DFT results

According to r2SCAN+U+rVV10, MoTlBr2Cl4 (C2, #5) has a site magnetic moment (max.) of 2.11 μ_B, a magnetization of 0.00 T and an energy gain of the FM state over the most stable alternative spin configuration of -19 meV per magnetic atom.
According to r2SCAN+rVV10, lead nickelate (PbNiO3) (R3c, #161) has a net spin moment of 0.0 μB/atom.
According to r2SCANh, Al2Mg7O10 (P2/m, #10) has a net spin moment of 0.0 μB/atom.
At the r2SCAN+U level, Mn3Fe2F12 (P622) shows a site magnetic moment (max.) of 4.10 μ_B, a magnetization of 0.19 T and an energy gain of the FM state over the most stable alternative spin configuration of -66 meV per magnetic atom.
According to DFT (r2SCAN), Sr2ZnZrO5 (Ima2) has an E_f of -3.0 eV atom⁻¹.
According to hybrid DFT (HSE06), SnHgSr2 (Fm-3m, #225) has a calculated electronic band gap of 0.5 eV.
When Bi2Te2Se (R-3m) is measured, the formation enthalpy is -101.6 kJ/mol (powder, 298 K, EMF of concentration cells). According to r2SCAN+D4, kawazulite (Bi2Te2Se) has an E_f of -0.3 eV atom⁻¹.
According to hybrid DFT (HSE06), YMgAgP2 (P3m1) has a calculated electronic band gap of 1.2 eV.
According to DFT-PBE, WRe (Pm-3m) has a volume per atom of 16 Å3/atom.
According to DFT-PBE, Fe2EuP2 (I4/mmm, #139) has a density ρ of 7.07 g/cm3, a decomposition energy ΔEd (compound minus competing phases) of -125 meV atom⁻¹, a cohesive energy Ec of 4.67 eV atom⁻¹ and a Fermi-level density of states of 0.68 per eV per atom.
According to DFT (r2SCAN), FeLiS2 (I-42d, #122) has an E_f of -0.9 eV atom⁻¹.
At the DFT (r2SCAN) level, PtRb2H4 (P42/mnm, #136) shows a net spin moment of 0.0 μB/atom.
According to DFT-PBE, lutetium orthotantalate (LuTaO4) (P2/c, #13) has a net spin moment of 0.0 μB/atom.
According to DFT (r2SCAN), MnFeIr4 (P4/mmm) has a calculated electronic band gap of 0.0 eV.
At the DFT (r2SCAN) level, Mn6CdO8 (Fm-3m, #225) shows an excess volume of the spin-polarised over the non-spin-polarised state of 19.51 % and a unit-cell deformation ΣM between spin-polarised and non-spin-polarised structures of 3.69 %.
At the r2SCAN+rVV10 level, VTaKCl7 (P42/mmc, #131) shows a net spin moment of 0.0 μB/atom.
According to DFT-PBE, MnH3BO4 (P21, #4) has a volume per atom of 11 Å3/atom.
At the DFT (r2SCAN) level, MnPaSi2 (Pnma, #62) shows a net spin moment of 0.0 μB/atom.
At the DFT (r2SCAN) level, In3Au2CuHf3 (I-4m2, #119) shows a net spin moment of 0.0 μB/atom.
At the DFT (r2SCAN) level, SnAgSc (P63mc, #186) shows an incompressibility of 84 GPa.
When SnK2Te5 (I4/mcm) is measured, the density is 5.08 g/cm³ (tetragonal, direct density measurement). According to DFT (r2SCAN), SnK2Te5 (I4/mcm, #140) has a density ρ of 4.84 g/cm3, a decomposition energy ΔEd (compound minus competing phases) of -16 meV atom⁻¹ and a cohesive energy Ec of 2.69 eV atom⁻¹.
According to r2SCAN+rVV10, Be5CP2 (I-4m2, #119) has an E_f of -0.2 eV atom⁻¹.
At the DFT (r2SCAN) level, MnMgSi (P4/nmm, #129) shows an E_f of -0.2 eV atom⁻¹.
According to r2SCAN+rVV10, TiMgN2 (R-3m, #166) has an E_f of -1.6 eV atom⁻¹.
According to r2SCAN+rVV10, PbCs2Cl2F4 (I4/mmm, #139) has a volume per atom of 23 Å3/atom.
At the r2SCAN+U+rVV10 level, monoclinic MoMnSr2O6 shows an E_f of -2.7 eV atom⁻¹.
According to r2SCAN+rVV10, NH4SF3 (P1, #1) has a net spin moment of 0.0 μB/atom.
Measurements on Cu2CsBr3 (Cmcm) find an optical gap of 3.89 eV (powder, photoluminescence excitation peak at room temperature). At the hybrid DFT (HSE06) level, Cu2CsBr3 (Cmcm, #63) shows a calculated Eg (direct) of 3.08 eV.
According to DFT (r2SCAN), Ra(N3)2 (C2/m) has an E_f of -0.2 eV atom⁻¹.
According to optB86b-vdW, Na4PdSe2S (C2/m) has a net spin moment of 0.0 μB/atom.
At the DFT (r2SCAN) level, CuLiGe (Cmcm, #63) shows a density ρ of 5.59 g/cm3, a cohesive energy Ec of 3.34 eV atom⁻¹ and a Fermi-level density of states of 0.242 per eV per atom.
At the DD-r2SCANH with spin-orbit coupling level, PdICl (Pc, #7) shows an Eg^dir − Eg (DD-r2SCANH) of 0.37 eV.